Simulation summary

According to PBEsol, KLaSn₂O₆ (space group Pmm2) has an electron effective mass of 0.19 m_e.

At the HSE06@PBE level, Cd₃F₂Br₂Cl₂ (space group Fmmm) (under uniaxial strain of +1% in the [010] direction) shows a calculated smallest direct gap of 3.508 eV.

According to LDA, InLiO (space group P4/mmm) ((001) in-plane biaxial strain of +0.5%) has a density of states within about 0.2 eV of the Fermi level of 0.151 states/eV per atom, an energy relative to the unstrained cell of 0.361 meV/atom and a mean in-plane stress, positive in tension of 0.878 GPa.

According to PBE+U, Eu₅Ge₂Bi₂ (space group Cmce) has a largest spin moment on one atom of 6.780 μB.

At the PET-OMAD-S (machine-learned potential) level, In₂AlSbAs₂ (space group P3m1) shows a formation energy of -0.2 eV/atom.

At the PBE+D3(BJ) level, Al₃AsSb₂ (space group Imm2) shows a formation energy of -0.2 eV/atom.

According to r2SCAN, In₄Al₂N₄AsP (space group Cm) (under uniaxial strain of +1% in the [010] direction) has a lattice constant a of 13.19 Å, a lattice constant b of 3.731 Å, a lattice constant c of 8.742 Å, a density of 5.410 g/cm³, a mean distance to the nearest neighbour of 2.090 Å and a shortest distance from As to its first shell of neighbours of 2.366 Å.

At the HSE06@PBE level, Na₂OsO₄ (space group P6̄2m) shows a calculated smallest direct gap of 1.754 eV.

At the GFN1-xTB (tight binding) level, AgCuBr₂ (space group P3m1) ((0001) plane strained biaxially by +1.5%, remaining dimensions unchanged) shows an energy relative to the unstrained cell of 3.221 meV/atom and a mean in-plane stress, positive in tension of 1.206 GPa.

According to SevenNet-l3i5 (machine-learned potential), AgNiCu2 (space group P4mm) has a formation energy of 0.1 eV/atom.

Experiment gives unstrained Ba2CaMoO6 (Fm-3m) a volume of 14.71 Å³/atom (diffraction). At the PET-OMat-S (machine-learned potential) level, double perovskite Ba₂CaMoO₆ ((001) in-plane biaxial strain of +3%) shows a volume of 16 Å³/atom.

At the MACE-MPA-0 (machine-learned potential) level, nickel (space group P6₃/mmc) shows a lowest optical phonon at the zone centre (negative if imaginary) of 100.4 cm⁻¹.

At the EAM (force field) level, TaWCo₃Cu (space group R3m) ((0001) plane strained biaxially by +1%, remaining dimensions unchanged) shows an energy relative to the unstrained cell of 3.613 meV/atom and a mean in-plane stress, positive in tension of 4.368 GPa.

At the PBEsol level, In2GaAlO4 (space group P312) shows a density of 6.628 g/cm³, a mean distance to the nearest neighbour of 2.024 Å, a lattice constant a of 5.108 Å and a lattice constant c of 12.98 Å.

According to SevenNet-l3i5 (machine-learned potential), IrCo₂NiAl₄ (space group Pmm2) (remark: without LO-TO splitting) has a highest zone-center phonon of 356 cm-1.

At the r2SCAN level, WMo₇N₈ (space group P3m1) ((0001) in-plane biaxial strain of +1%) shows a strain normal to the (0001) plane of -0.613 %.